Computed values

When CuAlGe₂P₄ (No. 7) is calculated with DFT (r2SCAN), the bulk modulus B is 92 GPa.
We ran DFT (r2SCAN) on LiNbO₂ (No. 160) and found that its bulk modulus B is 162 GPa.
When TlTiTaO₆ (No. 14) is calculated with r²SCAN+U, the bulk modulus B is 166 GPa.
We ran DFT (r2SCAN) on ThIr2 (Fd-3m) and found that its bulk modulus B is 216 GPa.
When MgAl₂O₄ (No. 198) is calculated with DFT (r2SCAN), the bulk modulus B is 202 GPa. Measurements on MgAl2O4 (cubic spinel, Fd-3m) find a bulk modulus of 194 GPa (single crystal, high-pressure single-crystal XRD).
We ran DFT (r2SCAN) on SmRhIn (P-62m) and found that its bulk modulus B is 103 GPa.
We ran r²SCAN+rVV10 on K28H26O (R3m) and found that its bulk modulus B is 15 GPa.
When SrPb₂S₃ (No. 71) is calculated with r²SCAN+rVV10, the bulk modulus B is 59 GPa.
When WNiP₂ (No. 31) is calculated with DFT (r2SCAN), the bulk modulus B is 163 GPa.
When NiAl₃ (No. 62) is calculated with DFT (r2SCAN), the bulk modulus B is 126 GPa.
When Sc4Ta2C5 (Cm) is calculated with DFT (r2SCAN), the bulk modulus B is 166 GPa.
We ran DFT (r2SCAN) on Ta₂N₃ (No. 115) and found that its bulk modulus B is 357 GPa. When Ta2N3 (Pnma) is measured, the bulk modulus is 319 GPa (powder, experimental bulk modulus from cited work).
We ran DFT (r2SCAN) on Hf6W3Mo2Re6Zn (R-3m) and found that its bulk modulus B is 238 GPa.
We ran DFT (r2SCAN) on SrLaZnTaO₆ (No. 4) and found that its bulk modulus B is 155 GPa.
We ran r²SCAN+rVV10 on KLiBa2Ge4Te (P-42m) and found that its bulk modulus B is 27 GPa.
When Mn₁₅O₁₆ (No. 65) is calculated with r²SCAN+U, the bulk modulus B is 150 GPa.
We ran r²SCAN+rVV10 on ZnMnF₆ (No. 148) and found that its bulk modulus B is 46 GPa.
We ran r²SCAN+rVV10 on Sc₃TiRh₄BiTe₃ (No. 215) and found that its bulk modulus B is 128 GPa.
When Hf₃Zr₄Pd₄ (No. 129) is calculated with DFT-PBEsol, the bulk modulus B is 141 GPa.
When RuIrSiP (No. 14) is calculated with DFT (r2SCAN), the bulk modulus B is 231 GPa.
When AgCd₂AlO₄ (No. 82) is calculated with DFT (r2SCAN), the bulk modulus B is 119 GPa.
We ran r²SCAN+rVV10 on Cs₂KIn₄B₄N₄ (No. 187) and found that its bulk modulus B is 41 GPa.
When Ba₇Ag₂Bi (No. 36) is calculated with r²SCAN+rVV10, the bulk modulus B is 16 GPa.
When ε-Cu₃Sb is calculated with DFT (r2SCAN), the bulk modulus B is 97 GPa.